Computed values

1. Li$_8$CoO$_6$ in No. 185: GGA-PBEsol net magnetic moment μ 0.33 μB per atom
2. boron nitride in No. 187, +1% equibiaxial strain in (0001): DFT-LDA (remark: without LO-TO splitting) top zone-centre optical mode 1342 cm^-1; vs experiment: unstrained BN (hexagonal, AA' stacking, P63/mmc): highest zone-centre phonon 1366 cm⁻¹ (Raman spectroscopy)
3. Ta$_3$SbO$_{10}$ in No. 6, uniaxial strain ε = +1.6% along [100]: TPSS (remark: doubtful) hole conductivity effective mass (directional harmonic mean) 5.165 m_0
4. InAl$_4$BN$_6$ in No. 156: rSCAN computed band-gap energy 1.62 eV